Calculated properties

## HfSi₂O₆ (space group C222)
DFT (PBEsol) results
volume: 17 A^3/atom

## WSTe (space group R3m)
PET-OMat-S+D3(BJ) (machine-learned potential) results
volume: 21 A^3/atom

## SrHfO₃ (strontium hafnium oxide) (space group Amm2)
PET-OMAD-S (machine-learned potential) results
volume: 14 A^3/atom

## antifluorite magnesium methanide
r2SCAN+D4 results
volume: 13 A^3/atom

## AgCuS (copper silver sulfide) (space group Cmcm)
DFT (LDA) results
remark: doubtful: it relaxed to a cell whose proportions differ from the given one's by over 8%
volume: 16 A^3/atom
observed: volume 18.00 Å³/atom (diffraction)

## LaAgO₃ (space group Pm3̄m), under 5 GPa
DFT (PBEsol) results
volume: 13 A^3/atom

## B2 CoFe (space group Pm-3m)
optB88-vdW results
volume: 11 A^3/atom
observed: volume 11.66 Å³/atom (diffraction)

## SnSi₅ (space group Imm2)
PET-OMAD-S (machine-learned potential) results
volume: 22 A^3/atom

## HfSeN2S (space group I-4m2)
PET-OMat-S (machine-learned potential) results
volume: 16 A^3/atom

## NaHMn2O5 (space group Cm)
SevenNet-0 (machine-learned potential) results
remark: not the ground state
volume: 12 A^3/atom

## HfSe₂ (hafnium(IV) selenide) (space group P6₃/mmc), under 2 GPa
PBE+D3(BJ) results
volume: 23 A^3/atom

## TbPrCr₇P₄ (space group Pmn2₁)
DFT (PBE) results
volume: 15 A^3/atom

## Mo₃ReS₈ (space group P6̄m2)
PBE+D3(BJ) results
volume: 17 A^3/atom

## Ti₃Hg (space group Pm3̄m)
RPBE results
volume: 18 A^3/atom
observed: volume 18.07 Å³/atom (diffraction)

## CsAuBr₂Cl (space group Cm), under 1 GPa
DFT (PBE) results
volume: 33 A^3/atom

## NaVO₂ (space group C2/m)
DFT (PBE) results
volume: 10 A^3/atom